GGA-PBEsol run on Ti4CN3 (Pm-3m) finished: density of states within about 0.4 eV of the Fermi level = 0.354 states/eV per atom, shear modulus (Hill average) = 204.6 GPa, Young's modulus (Hill average) = 498.4 GPa, highest zone-centre vibration of the computed cell = 622.2 cm⁻¹, energy of mixing from TiC and TiN in the Fm-3m structure = -23.11 meV/atom, Poisson's ratio (Hill average) = 0.218
HSE03 run on SnSiO4 (I-4), on the lattice of GeSiO4 finished: calculated smallest direct gap = 5.254 eV
GGA-PBEsol run on NiAs-type nickel monoselenide finished: lattice constant a = 3.651 Å, lattice constant c = 5.098 Å, density = 7.770 g/cm³, mean distance to the nearest neighbour = 2.463 Å; vs experimental value: a = 3.67, c = 5.34 Å (NiAs type (β), X-ray powder diffraction), density = 7.2 g/cm³ (hexagonal, 298 K)
GGA-PBEsol run on WCu (P4/nmm) finished: bulk modulus = 227 GPa
LAK run on Sc2GaN3 (I4/mmm) finished: calculated band gap = 1.1 eV
GGA-PBEsol run on WGeSi (Fdd2) finished: formation energy = -0.1 eV per atom
DFT-LDA run on HfSiC2 (R3m), +1% biaxial strain in the (0001) plane, other dimensions held finished: calculated smallest direct gap = 1.200 eV
GLLB-SC run on antifluorite disodium selenide (remark: doubtful) finished: hole mass (harmonic mean over directions) = 1.085 m_e
r2SCAN meta-GGA run on LaIr2Si2 (I4/mmm) finished: resistivity times mean free path, ρλ (along c) = 11.59 10⁻¹⁶ Ω m²
GGA-PBEsol run on cubic barium difluoride, P = 8 GPa (remark: without LO-TO splitting) finished: highest zone-center phonon = 288 cm⁻¹; vs experimental value: BaF2 (fluorite, Fm-3m) at ambient pressure: highest zone-centre phonon = 240.9 cm⁻¹ (single crystal, 300 K, Raman spectroscopy)
GGA-PBEsol run on CsVBr3 (P6_3/mmc) finished: magnetic moment = 0.6 μB per atom
GGA-PBEsol run on zinc blende ZnS (F-43m), -0.75% [111] uniaxial strain finished: volume = 19 Å³ per atom; vs experimental value: unstrained ZnS (F-43m): volume = 20.51 Å³/atom (diffraction)
r2SCAN meta-GGA run on alpha-calcium metal finished: electron-phonon coupling constant λ = 0.124, electrons' mean free path at 300 K = 24.64 nm
GGA-PBEsol run on TaNi2Ga (Fm-3m) finished: formation energy = -0.4 eV per atom
PW91 run on NaCl-type barium monosulfide, -0.5% biaxial strain parallel to (001) finished: calculated band gap = 2.2 eV; vs experimental value: unstrained BaS (Fm-3m): band gap = 3.78 eV
GGA-PBE run on MoSiC2 (P-4m2) finished: formation energy = 0.4 eV per atom